{"formula": "BaMg2Bi2", "sg": "Pnma, #62", "xc": "HSE06+D3", "calculated minimum direct band gap [eV]": 1.03, "mass per unit volume [g/cm^3]": 6.41, "energy relative to the most stable decomposition products [meV per atom]": 35, "lab value": "BaMg2Bi2 (Al2CaSi2 type, P-3m1): density = 5.95 g/cm³ (X-ray density)"}
{"formula": "YAM (Y4Al2O9)", "xc": "HSE06", "calculated minimum direct band gap [eV]": 6.10}
{"formula": "Ca2Nb2O7", "sg": "Cc", "xc": "r2SCANh", "calculated minimum direct band gap [eV]": 2.91, "mass per unit volume [g/cm^3]": 4.44, "energy relative to the most stable decomposition products [meV per atom]": 38, "lab value": "Ca2Nb2O7 (phase not stated): density = 4.39 g/cm³"}
{"formula": "Ba4SnP4", "sg": "P-43n, #218", "xc": "HSE06", "calculated minimum direct band gap [eV]": 1.70}
{"formula": "Sn2As5", "sg": "C2/m, #12", "xc": "HSE06", "calculated minimum direct band gap [eV]": 1.03}
{"formula": "CaSnN2", "sg": "Pca21, #29", "xc": "HSE06", "calculated minimum direct band gap [eV]": 2.14, "lab value": "CaSnN2 (R-3m): band gap = 2.3 eV (UV-vis diffuse reflectance)"}
{"formula": "Cu2Au2SiSe4", "sg": "I222", "xc": "r2SCAN+D4", "calculated minimum direct band gap [eV]": 1.15}
{"formula": "Li2BeSiS4", "sg": "I-4", "xc": "HSE06", "calculated minimum direct band gap [eV]": 4.24, "mass per unit volume [g/cm^3]": 2.10, "energy relative to the most stable decomposition products [meV per atom]": -9}
{"formula": "Sr2YSb3Te8", "sg": "C2/m, #12", "xc": "HSE06", "calculated minimum direct band gap [eV]": 1.58, "bandgap calculated with spin–orbit coupling (SOC) [eV]": 0.90}
{"formula": "Sn7Te3S10Cl8", "sg": "P1", "xc": "HSE06", "calculated minimum direct band gap [eV]": 0.73}
{"formula": "ordered MnTe0.5S0.5", "sg": "Pmn21, #31", "xc": "HSE06", "calculated minimum direct band gap [eV]": 2.45, "bandgap calculated with spin–orbit coupling (SOC) [eV]": 2.38}
{"formula": "ordered Hg0.5Cd0.5Te", "sg": "I-42d, #122", "xc": "HSE06", "calculated minimum direct band gap [eV]": 0.69, "bandgap calculated with spin–orbit coupling (SOC) [eV]": 0.39}
{"formula": "Cs4AuCl3", "sg": "Im-3m", "xc": "r²SCAN", "calculated minimum direct band gap [eV]": 3.70}
{"formula": "CuNOF6", "sg": "C2", "xc": "r2SCAN+U+rVV10", "calculated minimum direct band gap [eV]": 1.93}
{"formula": "TmCuZnS3", "sg": "R3m, #160", "xc": "HSE06", "remark": "4f levels left out", "calculated minimum direct band gap [eV]": 3.17, "bandgap calculated with spin–orbit coupling (SOC) [eV]": 2.28}
{"formula": "InZrF5", "sg": "Cmce, #64", "xc": "HSE06", "calculated minimum direct band gap [eV]": 4.14}
{"formula": "ordered AlSb0.25As0.75", "sg": "P-43m, #215", "xc": "r2SCAN+rVV10", "calculated minimum direct band gap [eV]": 1.06}
{"formula": "PbSnS3", "sg": "Pnma", "xc": "HSE06", "calculated minimum direct band gap [eV]": 1.64, "bandgap calculated with spin–orbit coupling (SOC) [eV]": 1.56, "lab value": "band gap = 1.05 eV (orthorhombic)"}
{"formula": "BaLuAgTe3", "sg": "Cmcm, #63", "xc": "HSE06", "calculated minimum direct band gap [eV]": 1.71}
{"formula": "ThRu4As10P2", "sg": "C2/m", "xc": "PBEsol", "calculated minimum direct band gap [eV]": 0.48}
{"formula": "MnNb2O6", "sg": "P42/mnm", "xc": "r2SCAN+U", "calculated minimum direct band gap [eV]": 1.63}
{"formula": "CuAl4O8H3", "sg": "P-6m2, #187", "xc": "HSE06", "calculated minimum direct band gap [eV]": 4.19}
{"formula": "Al4Ge3O12", "sg": "Pnma, #62", "xc": "HSE06", "calculated minimum direct band gap [eV]": 5.61, "mass per unit volume [g/cm^3]": 3.95}
{"formula": "CuNbO3F", "sg": "P-1", "xc": "r2SCAN+U", "calculated minimum direct band gap [eV]": 2.62, "bandgap calculated with spin–orbit coupling (SOC) [eV]": 2.54}
{"formula": "ZnGa2SiN4", "sg": "I-4, #82", "xc": "HSE06", "calculated minimum direct band gap [eV]": 3.74, "mass per unit volume [g/cm^3]": 5.56, "energy relative to the most stable decomposition products [meV per atom]": 37}
{"formula": "MgBe4Te5", "sg": "P21, #4", "xc": "HSEsol", "calculated minimum direct band gap [eV]": 3.19, "mass per unit volume [g/cm^3]": 4.87}
{"formula": "Pd2B2O5", "sg": "Pmma", "xc": "HSE06", "calculated minimum direct band gap [eV]": 2.54}
{"formula": "CsWReSiN6", "sg": "I41/a, #88", "xc": "HSE06", "calculated minimum direct band gap [eV]": 2.03}
{"formula": "bixbyite-type Al2O3", "xc": "HSE06", "calculated minimum direct band gap [eV]": 7.40, "mass per unit volume [g/cm^3]": 3.88, "energy relative to the most stable decomposition products [meV per atom]": 37, "lab value": "Al2O3 (hexagonal, R-3c): density = 3970 kg/m³; Al2O3 (α, R-3c): band gap = 8.8 eV (direct)"}
{"formula": "rock-salt GeS", "xc": "r2SCANh", "calculated minimum direct band gap [eV]": 0.08, "bandgap calculated with spin–orbit coupling (SOC) [eV]": 0.05, "mass per unit volume [g/cm^3]": 4.42, "energy relative to the most stable decomposition products [meV per atom]": 207, "lab value": "GeS (Pnma): smallest direct gap = 1.7 eV (single crystal, 20 K, photoreflectance); GeS (amorphous): density = 3.31 g/cm³ (freshly precipitated powder); GeS (orthorhombic): band gap = 1.6 eV (indirect)"}
{"formula": "Cs4Te3O9", "sg": "C2, #5", "xc": "HSE06", "calculated minimum direct band gap [eV]": 3.65, "bandgap calculated with spin–orbit coupling (SOC) [eV]": 3.64, "mass per unit volume [g/cm^3]": 3.91, "energy relative to the most stable decomposition products [meV per atom]": 42}
{"formula": "Na2AlTaO5", "sg": "Pnma, #62", "xc": "r²SCAN", "calculated minimum direct band gap [eV]": 3.04}